First-principles data

Crystal; Symmetry; System; Functional; Result; experimental value
TiZrVN3; I4mm, #107; -; SevenNet-0 (machine-learned potential); lowest optical phonon at the zone centre (negative if imaginary) 106.0 cm⁻¹; -
Y2C; R-3m, #166; at 1.5 GPa; PBEsol; "density of states within about 0.2 eV of the Fermi level 0.927 states/eV per atom; mean Fermi velocity 2.304 10⁵ m/s; Drude plasma energy (mean over directions) 2.711 eV; Drude plasma energy (in the basal plane) 3.020 eV; Drude plasma energy (along c) 1.952 eV; resistivity times mean free path, ρλ (mean over directions) 16.50 10⁻¹⁶ Ω m²"; -
4H-Ag; -; -4.5% biaxial strain in the (0001) plane; PBEsol; "density of states within about 0.2 eV of the Fermi level 0.260 states/eV per atom; mean Fermi velocity 14.03 10⁵ m/s; Drude plasma energy (mean over directions) 9.303 eV; Drude plasma energy (in the basal plane) 9.403 eV; Drude plasma energy (along c) 9.098 eV; resistivity times mean free path, ρλ (mean over directions) 8.123 10⁻¹⁶ Ω m²"; unstrained Ag (Fm-3m): plasma energy = 9.2 eV (optical constants), plasma energy = 9.01 eV (Drude fit by eye to infrared optical constants), plasma energy = 9 eV
Ga3InAs4; P-4m2, #115; -; HSE06; theoretical band gap 0.8 eV; In0.25Ga0.75As (alloy, F-43m): band gap = 1.18 eV (film, strained on GaAs, optical measurement)